DFT results

When cubic Co<sub>4</sub>IrZr [F-43m, No. 216] (+1% uniaxial strain along [001]) is calculated with OFR2, the DOS near E<sub>F</sub> (about ±0.2 eV) is 1.142 states/eV per atom, the degree of spin polarisation around E<sub>F</sub> is -60.81 % and the largest atomic spin magnetic moment is 1.535 μB.
We ran GGA-PBEsol on LiBa2PtO6 [P4/mmm] and found that its DOS near E<sub>F</sub> (about ±0.2 eV) is 1.016 states/eV per atom.
We ran rev-vdW-DF2 on rhombohedral VSnS<sub>4</sub> [R3m, No. 160] and found that its DOS near E<sub>F</sub> (about ±0.2 eV) is 0.472 states/eV per atom, its degree of spin polarisation around E<sub>F</sub> is -56.06 % and its largest atomic spin magnetic moment is 0.699 μB.
In experiments on CoPt (P4/mmm), the ordered moment is 1.7 μB (for Co, on a powder). We ran DFT-LDA on L10 CoPt [P4/mmm] (+3.38% shear strain between [100] and [001]) and found that its DOS near E<sub>F</sub> (about ±0.2 eV) is 1.196 states/eV per atom, its mean Fermi speed is 3.765 10⁵ m/s, its degree of spin polarisation around E<sub>F</sub> is -50.09 %, its largest atomic spin magnetic moment is 1.665 μB, its strain-induced change in total energy is 7.295 meV/atom and its shearing stress (τ) is 5.400 GPa.
When tetragonal AuFe<sub>2</sub>CrN [P4/mmm, No. 123] is calculated with GGA-PBEsol, the DOS near E<sub>F</sub> (about ±0.2 eV) is 0.994 states/eV per atom, the degree of spin polarisation around E<sub>F</sub> is -35.80 %, the shear modulus (VRH average) is 101.9 GPa, the Hill-averaged Young's modulus is 265.3 GPa, the C<sub>11</sub> is 347.1 GPa and the C<sub>12</sub> is 159.6 GPa.
We ran rev-vdW-DF2 on monoclinic HfMo<sub>2</sub>Se<sub>6</sub> [C2/m, No. 12] and found that its DOS near E<sub>F</sub> (about ±0.2 eV) is 0.289 states/eV per atom.
When cubic perovskite CuLaO<sub>3</sub> is calculated with MS-PBEl, the DOS near E<sub>F</sub> (about ±0.2 eV) is 0.222 states/eV per atom.
When Ti2BiSb3 [Fmm2] is calculated with LAK, the DOS near E<sub>F</sub> (about ±0.2 eV) is 0.305 states/eV per atom.
We ran GGA-PBEsol on monoclinic Sn<sub>6</sub>AgCu<sub>2</sub> [C2/m, No. 12] (on the lattice of Au2AgSn6) (remark: doubtful: the k-mesh, or the interpolation on it, may be too coarse) and found that its DOS near E<sub>F</sub> (about ±0.2 eV) is 0.414 states/eV per atom.
When monoclinic Ge<sub>2</sub>TeSe<sub>6</sub> [C2/m, No. 12] is calculated with DFT-LDA, the DOS near E<sub>F</sub> (about ±0.2 eV) is 0.186 states/eV per atom.
When tetragonal Sn<sub>2</sub>Ni<sub>3</sub>Sb [P4/mmm, No. 123] is calculated with GGA-PBEsol (remark: doubtful), the DOS near E<sub>F</sub> (about ±0.2 eV) is 0.450 states/eV per atom.
When tetragonal Al<sub>3</sub>AgBa [I4mm, No. 107] is calculated with HSEsol, the DOS near E<sub>F</sub> (about ±0.2 eV) is 0.373 states/eV per atom.